Computed values

Calculations on the (101) surface plane of cooperite (PtS) (15.3 Å thick film) with DFT (PBEsol) yield an IP of 5.47 eV. Experimentally, bulk InN (P63mc) has a band gap of 0.7 eV (photoluminescence). With DFT (r2SCAN), we obtain for a (10-10)-oriented InN surface (9.2 Å thick film) a theoretical minimum direct band gap of 0.470 eV.